First-principles data

1. Fe₄Ni (space group C2/m, no. 12): LDA density of states within about 0.2 eV of the Fermi level 0.881 states/eV per atom, spin polarisation near the Fermi level -48.72 %, largest spin moment on one atom 2.598 μB
2. zinc-blende GaBi (space group F-43m), (110) surface, 13.4 Å film: PBEsol (remark: doubtful) density of states within about 0.2 eV of the Fermi level 0.044 states/eV per atom
3. Bi₂SO₅ (space group Aem2, no. 39), neutral H interstitial, 32 atoms per supercell, pure elements as reference: r2SCAN+D3(BJ)-ATM (remark: doubtful: it includes the strain energy of another functional's geometry) formation energy 2.55 eV
4. MnNiCl₄, 2D form: LDA+U largest spin moment on one atom 4.563 μB
5. Hf₃ZrSi₄Se₂S₂ (space group I4mm, no. 107): PET-OMAD-S (machine-learned potential) bulk modulus 125 GPa
6. ZrTi₃O₈ (space group Cmmm, no. 65), (100)-oriented surface, 9.9 Å thick film: PBE+U (remark: doubtful: it includes the strain energy of another functional's geometry) surface energy 0.80 J/m2
7. IrCo₄ (space group C2/m, no. 12): PET-OMat-S (machine-learned potential) (remark: without LO-TO splitting) highest zone-center phonon frequency 247 cm-1
8. Ge3Si (space group C2/m), (110) surface, 3.8 Å film, hydrogen-capped: PBEsol distance between the film's outermost nuclei other than H 3.985 Å, shortest distance between two atoms other than H 2.342 Å
9. fluorite calcium fluoride, (111)-oriented surface, 12.5 Å thick film: HSE06 theoretical smallest direct gap 8.791 eV; vs lab value: bulk CaF2 (Fm-3m): smallest direct gap = 12.1 eV (far-UV reflectance)
10. ScZn₂Te₃H (space group P6̄m2, no. 187), (112̄0)-oriented surface, 5.8 Å thick film: AM05 theoretical smallest direct gap 0.753 eV
11. YGaInN3 (space group Cc): PBE mean distance from In to its 4 nearest neighbours 2.191 Å
12. Zr₂NbMoN₄ (space group Pmm2, no. 25), Ta-on-Nb substitution, sublattice concentration 1/4: LDA lattice constant a 3.005 Å, lattice constant b 5.464 Å, lattice constant c 5.208 Å, mean distance from the doped site to its 6 nearest neighbours 2.207 Å, change in volume per atom -0.023 %
13. Ag₃Cd (space group P6₃/mmc, no. 194), (0001)-oriented surface, 9.5 Å thick film: PBEsol mean distance to the nearest neighbour 2.881 Å, distance between the film's outermost nuclei 7.343 Å, shortest distance between two atoms 2.875 Å
14. 1T-tin diselenide, 2D form, 4-layer: LDA hole mass (harmonic mean over directions) 0.936 m_e
15. CaMg2Sb2 (space group P-3m1): r2SCAN volume 28.5 Å³/atom; vs lab value: volume = 28.51 Å³/atom (diffraction)
16. PbCdI4 (space group R-3m), neutral I vacancy (next to 3 Cd), 24-atom cell: r2SCAN (remark: doubtful: the moment doesn't fit the electron count, so bands are partly filled on this k-mesh) theoretical widest gap near the Fermi level 1.948 eV, theoretical gap between filled and empty levels 0.000 eV
17. CrSi2-type tantalum digermanide: PBEsol density of states within about 0.4 eV of the Fermi level 0.328 states/eV per atom
18. GeSi₅ (space group Imm2, no. 44): HSEsol theoretical band gap 1.07 eV
19. Sc₂InAlN₄ (space group Pmm2, no. 25), Sn-on-Al substitution, sublattice concentration 1/4: PBEsol substitution energy 3.45 eV
20. zinc silicon phosphide (space group R3m, no. 160), (112̄0)-oriented surface, 5.7 Å thick film: PBEsol density of states within about 0.2 eV of the Fermi level 0.391 states/eV per atom
21. Re3MoS5Se3 (space group Pm): r2SCAN+rVV10 density of states within about 0.4 eV of the Fermi level 0.340 states/eV per atom
22. In₅As₃Sb₂ (space group I4̄m2, no. 119), (100)-oriented surface, 6.7 Å thick film: PET-OMAD-S (machine-learned potential) surface energy 0.49 J/m2
23. Sc₂In₂Al₃GaN₈ (space group C2/m, no. 12): PBEsol volume 10.2 Å³/atom
24. thorium monoantimonide, film with its surfaces parallel to the (001) planes, ~13 Å thick, outermost Sb replaced by Bi: r2SCAN+rVV10 work function 3.84 eV
25. aluminum phosphate (space group I4̄, no. 82): PBE+D3(BJ) theoretical band gap 5.77 eV; vs lab value: AlPO4 (phase not stated): optical gap = 8.1 eV
26. CGeSi4 (space group Imm2), (010) surface, 5.4 Å film: PBE (remark: doubtful: it includes the strain energy of another functional's geometry) surface energy 1.12 J/m2
27. AuCd (space group R3̄m, no. 166): PBEsol lattice constant a 3.013 Å, lattice constant c 13.96 Å, density 14.03 g/cm³, mean distance to the nearest neighbour 2.906 Å, mean distance from Cd to its 12 nearest neighbours 2.960 Å; vs lab value: AuCd (trigonal, P31m): density = 14.02 g/cm³ (298 K, X-ray density, X-ray diffraction)
28. Fe₂Te₃Se (space group Pm, no. 6): rSCAN (remark: doubtful: it includes the strain energy of another functional's geometry) formation energy -0.11 eV/atom
29. Ba₃P₄ (space group Fdd2, no. 43): r2SCAN volume 30.4 Å³/atom; vs lab value: volume = 29.74 Å³/atom (diffraction)
30. CuPt-ordered GaAlAs₂, (112̄0)-oriented surface, 12.0 Å thick film: PBE ionization energy 5.05 eV
31. Hf₃Ge₃N₈ (space group Imm2, no. 44), neutral N vacancy (next to 3 Ge and 1 Hf), 28-site supercell: r2SCAN mean outward shift of the defect site's first shell of neighbours 0.031 Å, largest shift of a host atom 0.173 Å
32. Sc₂Al₃InN₆ (space group C2/m, no. 12): PBEsol (remark: doubtful) mean electron effective mass 0.44 m_e